Simulation summary

Within MACE-MPA-0 (machine-learned potential), lithium tantalum bismuth nitride (Li₂TaBiN₄) [C2/m] is found to have a bulk modulus of 105 GPa.
Within PET-OMat-S (machine-learned potential), fluorite cerium dioxide (uniaxially strained by -1% along [110]) is found to have a volume of 13.5 Å³ per atom. In experiments on unstrained CeO2 (Fm-3m), the volume is 13.19 Å³/atom (295 K, diffraction).
zirconium molybdate (ZrMo₂O₈) [C2/c] (ε_biax = +3% in the (010) plane) was studied in HSE06@PBE, where its calculated band gap equals 4.58 eV.
Within PBE, titanium tantalum oxide (TiTaO₄) [P4̄m2] is found to have a density of 7.698 g/cm³, a mean distance to the nearest neighbour of 1.982 Å, a lattice constant a of 3.493 Å, a lattice constant c of 5.178 Å and a mean distance from the Ti site to its 4 nearest neighbours of 1.996 Å.
Within SevenNet-l3i5+D3(BJ) (machine-learned potential), silver bismuth oxide (AgBiO₂) [P4mm] is found to have an elastic constant C11 of 59.78 GPa, an elastic constant C12 of 94.66 GPa, an elastic constant C13 of 35.65 GPa, an elastic constant C33 of 40.67 GPa and an elastic constant C44 of 14.25 GPa.
Cu2CdSnO4 [P-3m1] (at 3 GPa) was studied in PBE+D3(BJ), where its volume equals 12.3 Å³ per atom.
Within PBE, SiP2O7 [P63/m] is found to have a lowest optical phonon at the zone centre (negative if imaginary) of 94.64 cm⁻¹, a mean electronic relative permittivity of 2.607, a long-wavelength refractive index (mean over directions) of 1.615 and a birefringence (extraordinary less ordinary index) of 0.003.
gadolinium nickel arsenide (GdNi₄As₁₂) [Im3̄] was studied in PBE+U, where its volume equals 18.1 Å³ per atom.